Calculated properties

compound & space group & system & theory & remark & result & experiment \\
\hline
TiAgZn2 & Fm-3m & - & DFT-HSE06 & - & calculated bandgap energy 0.00 eV & - \\
AgIr$_{7}$ & P4/mmm & biaxial ε$_{∥}$ = -1.5%, (110) plane & DFT-r2SCAN & without LO-TO splitting & maximum zone-center phonon frequency (no LO-TO splitting) 215 cm^-1 & - \\
vacancy-ordered double perovskite Cs$_{2}$TeCl$_{6}$ & Fm$\bar{3}$m & - & DFT-HSE06 & - & mean atomic volume 34.3 Å3/atom & volume = 31.69 Å³/atom (diffraction) \\
NaGaAs & C2/m & biaxial ε$_{∥}$ = -2%, (001) plane & DFT-PBEsol & - & wavenumber of the lowest-lying optical phonon at the Brillouin zone centre (negative if imaginary) 74.49 cm^-1 & - \\
RuPt & P4/mmm & - & DFT-PBEsol & - & mean atomic volume 14.1 Å3/atom & - \\
rock-salt SrS & Fm-3m & +0.8% uniaxial strain along [111] & DFT (LDA) & - & calculated bandgap energy 2.29 eV & unstrained SrS (Fm-3m): band gap = 4.1 eV \\
H$_{2}$Ba$_{2}$SOI$_{2}$ & Cm & using the H$_{2}$Pb$_{2}$SOI$_{2}$ cell parameters & r2SCAN+rVV10 & without LO-TO splitting & maximum zone-center phonon frequency (no LO-TO splitting) 3756 cm^-1 & - \\
RbTaF6 & Fm-3m & +1% uniaxial strain along [111] & DFT-HSE06 & - & calculated lowest direct bandgap 8.809 eV & - \\
PtPd2 & I4/mmm & - & DFT-PBEsol & - & electronic density of states near the Fermi level (within about 0.2 eV) 2.044 states/eV per atom; average electron speed at the Fermi level 2.943 10⁵ m/s; arithmetic mean of the Voigt and Reuss shear moduli 61.64 GPa; Young's modulus (Voigt–Reuss–Hill average) 169.9 GPa; C$_{11}$ 339.4 GPa; C$_{12}$ 156.8 GPa & - \\
EuIr$_{3}$B$_{2}$ & P6/mmm & - & DFT-HSE06 & - & C$_{13}$ 131.2 GPa; C$_{33}$ 511.1 GPa; C$_{44}$ 141.0 GPa; maximum site-projected spin moment 6.920 μB; isotropic Poisson ratio (VRH) 0.247; v$_{L}$ (polycrystal) 5.375 km s⁻¹ & - \\
KTlTeSe$_{4}$ & Cm & biaxial ε$_{∥}$ = +0.8%, (001) plane & DFT-r2SCAN & - & mean atomic volume 30.8 Å3/atom & - \\
In$_{2}$AlGaB$_{2}$N$_{6}$ & P1 & - & DFT-r2SCAN & - & mean atomic volume 11.2 Å3/atom & - \\
Bi$_{6}$WO$_{12}$ & R$\bar{3}$ & - & DFT-r2SCAN & - & mean atomic volume 15.5 Å3/atom & - \\
SrNiTeO6 & P312 & - & DFT (LDA) & - & wavenumber of the lowest-lying optical phonon at the Brillouin zone centre (negative if imaginary) 131.6 cm^-1 & - \\
W3Nb2MoRu3Ni3 & P-1 & - & DFT-PBEsol & doubtful: the average over energy may be far from the value at the Fermi level itself, and can even change the other way & electronic density of states near the Fermi level (within about 0.4 eV) 0.690 states/eV per atom & - \\
Nb$_{3}$Rh & Pm$\bar{3}$n & +2% (111) biaxial strain, out-of-plane dimension fixed & DFT-HSE06 & - & electronic density of states near the Fermi level (within about 0.2 eV) 0.393 states/eV per atom; strain-induced change in total energy 20.00 meV atom⁻¹; average of the two in-plane principal stresses (tension taken as positive) 9.104 GPa & - \\
SrCaAg2Cu2Si4 & C222 & - & DFT-r2SCAN & - & heat of formation -0.32 eV/atom & - \\
theta-Al$_{2}$O$_{3}$ & - & biaxial ε$_{∥}$ = -1%, (001) plane & DFT-PBEsol & - & total (electronic + ionic) dielectric constant 8.8 & unstrained Al2O3 (phase not stated): static permittivity = 10 (alumina) \\
Rb2TiCl6 & P-3m1 & - & DFT-r2SCAN & without LO-TO splitting & maximum zone-center phonon frequency (no LO-TO splitting) 324 cm^-1 & - \\
Cd3HgSTe3 & P3m1 & - & PET-OMat-S+D3(BJ) (machine-learned potential) & - & wavenumber of the lowest-lying optical phonon at the Brillouin zone centre (negative if imaginary) 17.52 cm^-1 & - \\
Pb4SSe2Te & R3m & +3% biaxial strain in the (11-20) plane & PET-OMat-S (machine-learned potential) & without LO-TO splitting & maximum zone-center phonon frequency (no LO-TO splitting) 193 cm^-1 & - \\
Y3Se2SF3 & R32 & - & DFT-PBEsol & - & mean atomic volume 17.3 Å3/atom & - \\
NbRuIrCo & Pmmm & - & SevenNet-l3i5 (machine-learned potential) & - & heat of formation -0.31 eV/atom & - \\
K$_{2}$ZnCl$_{4}$ & I4/mmm & using the Rb$_{2}$ZnCl$_{4}$ cell parameters & BEEF-vdW & without LO-TO splitting & maximum zone-center phonon frequency (no LO-TO splitting) 188 cm^-1 & - \\